Simulation summary

## iron sulfide (FeS) (P4/nmm, #129), two-dimensional crystal, 1 layer
DFT (LDA) results
electron work function: 4.76 eV

## cubic NbC(0 0 1) slab, 13.3 Å film
DFT-PBE results
electron work function: 3.64 eV
experiment: NbC (Fm-3m): work function 3.8 eV

## layered LiMoO2 (R-3m), (11-20) surface, 6.9 Å film
DFT (LDA) results
electron work function: 3.67 eV

## Pb5Se4Te(11-20) slab (R-3m, #166), 6.5 Å film
DFT (LDA) results
electron work function: 4.57 eV

## In(0 0 1) slab (Cmce, #64), 12.6 Å film
SCAN results
electron work function: 4.11 eV
experiment: In (I4/mmm): work function 4.12 eV

## iron nickel boride (FeNiB2) (Pmn21, #31), (1 0 0) slab, 7.7 Å film
DFT-PBE results
remark: doubtful
electron work function: 5.08 eV

## titanium oxide (TiO), (11-20)-oriented film, about 8 Å thick
rVV10 results
electron work function: 4.09 eV

## platinum palladium germanide (PtPdGe2) (Pmc21, #26), (0 1 0) slab, 12.3 Å film
AM05 results
electron work function: 4.57 eV

## Ta2WMo2 intermetallic (Fmmm, #69), (0 1 0) slab, 4.6 Å film
DFT-PBEsol results
electron work function: 4.64 eV

## tungsten molybdenum silicide (W2MoSi6) (C222, #21), (0 0 1) slab, 19.9 Å film
DFT-PBE results
electron work function: 4.24 eV

## beta-WSi2(0001) slab, 8.9 Å film
DFT (r2SCAN) results
electron work function: 4.21 eV
experiment: WSi2 (I4/mmm): work function 4.62 eV

## zirconium titanium silicide (ZrTiSi4) (Pmmn, #59), (0 1 0) slab, 5.4 Å film
DFT-PBEsol results
electron work function: 4.25 eV

## PdSeS(0 0 1) slab (P21/c, #14), 5.7 Å film
PW91 results
electron work function: 4.92 eV

## In3P2Sb (Imm2), (010) surface, 6.5 Å film
DFT-PBEsol results
electron work function: 4.63 eV

## CsCl-type PdMg(1 1 0) slab (Pm-3m, #221), 9.0 Å film
DFT-PBEsol results
electron work function: 3.80 eV

## Li2AuGa (F-43m), (110) surface, 6.5 Å film
AM05 results
electron work function: 3.43 eV

## titanium iridium silicide (TiIrSi2), (100)-oriented film, about 8 Å thick (on the ordered crystal's own axes), with Ru for the outermost Ir
DFT-PBE results
electron work function: 4.68 eV

## C (Fmmm), sheet, 4 layers
SCAN results
electron work function: 4.34 eV
experiment: C (graphene): work function 4.52 eV (monolayer, undoped transferred graphene film)

## NaCl-type SnSe(1 1 0) slab, 10.5 Å film
hybrid DFT (HSE06) results
electron work function: 4.26 eV
experiment: SnSe (Pnma): work function 3.9 eV

## Zr2CN (R-3m), (10-10) surface, 4.7 Å film
DFT-PBEsol results
electron work function: 4.13 eV

## Sn2SeTe(1 0 0) slab (C2/m, #12), 21.3 Å film
hybrid DFT (HSE06) results
remark: doubtful: the step to a band edge, which was taken from another method's bands, may not hold here
electron work function: 4.04 eV

## hexagonal WO3(11-20) slab (P6/mmm, #191), 5.0 Å film
AM05 results
electron work function: 5.59 eV
experiment: WO3 (P21/c): work function 5.7 eV

## Mo(1 1 0) slab (Im-3m, #229), 13.4 Å film
DFT-PBE results
electron work function: 4.52 eV
experiment: work function 4.95 eV ((110) face)

## WC-type MoP(11-20) slab, 4.8 Å film
DFT-PBEsol results
electron work function: 4.79 eV